Calculated properties

According to DFT-r2SCAN, the neutral copper vacancy in hexagonal Ba4Mg2RhCu [P-6m2] (periodic cell with 32 atoms) has an average nearest-neighbor outward relaxation at the defect site of -0.158 Å and a max. displacement of host atoms of 0.158 Å. According to DFT-PBEsol, tin-site aluminum (next to 1 Pt and 1 Sn) in triclinic Sr3PtSn3 [P-1] (1/12 substitution) has a N(E) within ~0.4 eV of E_F of 0.484 states/eV per atom. At the DFT (LDA) level, a sheet of ZrSn2S6 [P-31m] (1 layer) (remark: doubtful: it includes the strain energy of another functional's geometry) shows a formation energy of -0.77 eV/atom. According to WC, oxygen-site phosphorus (next to 3 Ga and 1 Ni) in inverse spinel nickel gallate [Imma] (1/16 substitution) (remark: not the ground state; doubtful: it includes the strain energy of another functional's geometry) has a substitution energy E_sub of 5.40 eV. At the DFT-HSE06 level, orthorhombic ZrNbSb [Fmmm] shows a N(E) within ~0.4 eV of E_F of 0.418 states/eV per atom, a shear modulus (VRH average) of 45.30 GPa, a Young's modulus E in the Hill approximation of 122.8 GPa, a polycrystalline Poisson's ratio ν (Hill average) of 0.355, a longitudinal wave velocity of the polycrystalline aggregate of 4.984 km s⁻¹ and a polycrystalline shear wave velocity of 2.363 km s⁻¹. According to DFT-PBEsol, the neutral nitrogen vacancy in trigonal LaSc2NO2 [P-3m1] (24-atom supercell, referenced to the pure elements) has a formation energy E_f of 4.53 eV. According to DFT-HSE06, a (11-20)-oriented rhombohedral FrLuSe2 surface [R-3m] (slab thickness = 10.3 Å) has an ionization potential (IP) of 4.37 eV. At the PET-MAD-S 1.6 (machine-learned potential) level, tetragonal RuRh2Ga3 [P4/mmm] shows a volume of 13.5 Å3/atom. According to r²SCAN+D3(BJ)-ATM, the (11-20) surface of Ga4NP2Sb [P3m1] (5.7 Å film) has a conduction band minimum below the vacuum level of 4.27 eV. According to r²SCAN+rVV10, a (001)-oriented monoclinic NiTi surface (slab thickness = 4.6 Å) has a work function φ of 3.97 eV. At the DFT-r2SCAN level, a (110)-oriented tetragonal Fe5Sb4 surface [I4/m] (slab thickness = 13.1 Å) (remark: doubtful: it includes the strain energy of another functional's geometry) shows a specific surface energy of 0.32 J/m^2. According to DFT-r2SCAN, neutral iron on the copper site in quadruple perovskite SrFe4Cu3O12 [Im-3] (periodic cell with 40 atoms) (remark: doubtful) has a N(E) within ~0.4 eV of E_F of 0.241 states/eV per atom, a spin polarisation near the Fermi level of 20.53 %, a net μ_spin per cell of 32.98 Bohr magnetons and a largest atomic spin magnetic moment of 3.894 Bohr magnetons. At the vdW-DF2 level, the (100) surface plane of monoclinic FePt (iron platinum) [C2/m] (slab thickness = 4.3 Å) shows a work function φ of 5.08 eV. According to DFT-HSE06, sulfur-site antimony (site 3 of 3) in monoclinic Ag2SiS3 [P2_1/c] (1/12 substitution) has a calculated largest E_g near the Fermi energy of 1.154 eV, a calculated highest occupied to lowest unoccupied eigenvalue gap of 0.804 eV, a net μ_spin per cell of 1 Bohr magnetons and a largest atomic spin magnetic moment of 0.230 Bohr magnetons. According to PBEsol+DMFT, the (11-20) surface of W2MoCrN4 [P-6m2] (5.6 Å film) has a highest long-lived on-site d-electron moment in the paramagnetic (PM) phase of 1.648 Bohr magnetons, a largest instantaneous d-shell magnetic moment of 2.437 Bohr magnetons and a quasiparticle mass enhancement 1/Z of 2.043. According to DFT (LDA), silicon-site antimony in high-pressure clinoenstatite (magnesium metasilicate) (25% Sb doping) has a net μ_spin per cell of 0.974 Bohr magnetons and a largest atomic spin magnetic moment of 0.208 Bohr magnetons. According to DFT-HSE06, arsenic-site tin in chalcopyrite zinc germanium arsenide (1/16 substitution) has a calculated largest E_g near the Fermi energy of 0.430 eV and a calculated highest occupied to lowest unoccupied eigenvalue gap of 0.000 eV. In experiments on undoped ZnGeAs2 (I-42d), the band gap is 1.15 eV. According to DFT-PBEsol, cubic NpNi2 [Fd-3m] has a N(E) within ~0.4 eV of E_F of 2.005 states/eV per atom, a spin polarisation near the Fermi level of 61.72 % and a largest atomic spin magnetic moment of 3.069 Bohr magnetons. At the DFT-r2SCAN level, the (0001) surface of Ti4Co3 [P63/m] (10.5 Å film) shows a N(E) within ~0.2 eV of E_F of 0.929 states/eV per atom. At the DFT-HSE06 level, a (110)-oriented tetragonal Pb2SeTe surface [I4_1/amd] (slab thickness = 8.9 Å) shows a calculated minimum direct energy gap of 1.552 eV. Experiment gives bulk PbSe0.5Te0.5 (alloy, Fm-3m) a band gap of 0.3 eV (300 K, optical gap). At the DFT (LDA) level, sulfur-site fluorine (3-fold site) in a sheet of Sc2S3 (scandium(III) sulfide) (1/21 substitution) shows a calculated largest E_g near the Fermi energy of 1.841 eV and a calculated highest occupied to lowest unoccupied eigenvalue gap of 0.000 eV. According to DFT-r2SCAN, tetragonal Ti3Rh2Pd [P4/mmm] has a volume of 15.0 Å3/atom. At the DFT-r2SCAN level, a (11-20)-oriented rhombohedral NiB4 surface [R-3m] (slab thickness = 5.8 Å) shows a work function φ of 5.26 eV. At the DFT-r2SCAN level, a (001)-oriented monoclinic Ca4IrCu surface [C2/c] (slab thickness = 5.3 Å) shows a work function φ of 2.54 eV.